DFT results

At the HSE06+D3 level, Cl1 O1 Y1 (space group P4/nmm, no. 129) shows a calculated electronic band gap of 6.38 eV.

According to DFT-PBE, Nb3 Ta1 (space group Fm-3m, no. 225) has a calculated electronic band gap of 0.00 eV.

According to DFT-HSE06, O1 Te1 Th1 (space group P4/nmm, no. 129) has a calculated electronic band gap of 0.89 eV. In the lab, it shows an optical gap of 1.45 eV (at an unstated temperature, by optical absorption, on a single crystal).

According to DFT-HSE06, LaZnNTe (space group P63mc) has a calculated electronic band gap of 2.89 eV.

At the DFT-HSE06 level, Br2 Pt3 Se2 (space group Immm, no. 71) shows a calculated electronic band gap of 1.38 eV.

According to HSE06 with spin-orbit coupling, Cl3 I1 W1 (space group Immm, no. 71) has a calculated electronic band gap of 1.00 eV.

At the DFT-HSE06 level, Cd2 Mg2 S3 Se1 (space group R-3m, no. 166) shows a calculated electronic band gap of 1.29 eV.

According to DFT-HSE06, Cl1 Hg3 I1 (space group I4mm, no. 107) has a calculated electronic band gap of 1.59 eV.

At the DFT-HSE06 level, As4 Ba1 Mn3 Sr1 (space group Amm2, no. 38) shows a calculated electronic band gap of 0.45 eV.

At the DFT-HSE06 level, Br2 I1 Rb1 Sn1 (space group P4/mbm, no. 127) shows a calculated electronic band gap of 0.85 eV.

According to DFT-r2SCAN, Co1 La8 O1 (space group P-3m1, no. 164) has a calculated electronic band gap of 0.00 eV.

At the r²SCAN+rVV10 level, C38-type MnAlGe shows a calculated electronic band gap of 0.00 eV. Experiment gives MnAlGe (P4/nmm) a band gap of 0 eV (metallic, no gap).

According to PBE+U, perovskite SrFeO3 has a calculated electronic band gap of 0.00 eV. Experiment gives SrFeO3 (Pm-3m) a band gap of 0.0 eV (film, ellipsometry).

According to DFT-HSE06, Po1 Se4 Tl2 (space group Pmc21, no. 26) has a calculated electronic band gap of 1.12 eV.

According to DFT-HSE06, Al1 La2 N1 O3 (space group P4/nmm, no. 129) has a calculated electronic band gap of 2.55 eV.

At the DFT-r2SCAN level, Ca2 N5 P1 W1 (space group Cc, no. 9) shows a calculated electronic band gap of 2.73 eV.

According to DFT-r2SCAN, Cl4 Mn1 Rb2 (space group Pbam, no. 55) has a calculated electronic band gap of 3.58 eV.

At the DFT-HSE06 level, elpasolite Cs2NaSbCl6 shows a calculated electronic band gap of 3.88 eV.

At the DFT-PBE level, B2 F6 O1 Sr1 (space group C2/c, no. 15) shows a calculated electronic band gap of 6.70 eV.

At the DFT-HSE06 level, Ag3I2Br (space group P-3m1) shows a calculated electronic band gap of 1.96 eV.

At the DFT-PBE level, Na3Mn4O8 (space group C2/m) shows a calculated electronic band gap of 0.13 eV.

At the DFT-HSE06 level, H3 O2 P1 (space group P21, no. 4) shows a calculated electronic band gap of 6.93 eV.

According to DFT-HSE06, cinnabar (HgS) (space group P3121) has a calculated electronic band gap of 2.21 eV. Experiment gives HgS (P3121) a band gap of 2.1 eV (red form).

At the r²SCAN+rVV10 level, Tl4Ba3O5 (space group R3m) shows a calculated electronic band gap of 1.45 eV.

According to DFT-HSE06, Na1 Pr1 Te2 (space group Fd-3m, no. 227) (remark: 4f levels left out) has a calculated electronic band gap of 1.68 eV.

At the r²SCAN+rVV10 level, Ca1 N2 Zn2 (space group P-3m1, no. 164) shows a calculated electronic band gap of 1.14 eV. In the lab, it shows a band gap of 1.9 eV (crystalline Ca1 N2 Zn2, powder, 300 K, optical absorption).

According to DFT-PBE, K2 P2 Pd1 (space group Cmcm, no. 63) has a calculated electronic band gap of 1.08 eV.

According to DFT-HSE06, Ba1 Cs1 La3 S1 Sb2 Se1 Te1 (space group R3m, no. 160) has a calculated electronic band gap of 0.73 eV.

At the DFT-HSE06 level, Cs3 Li1 Pb4 (space group Cmcm, no. 63) shows a calculated electronic band gap of 0.73 eV.

At the DFT-HSE06 level, Ag2 O4 Sr1 (space group I41/a, no. 88) shows a calculated electronic band gap of 2.47 eV.

According to DFT-HSE06, Ca3Ga2N4 (space group C2/c) has a calculated electronic band gap of 3.18 eV.

At the DFT-r2SCAN level, La2O2NF (space group C2/m) shows a calculated electronic band gap of 0.50 eV.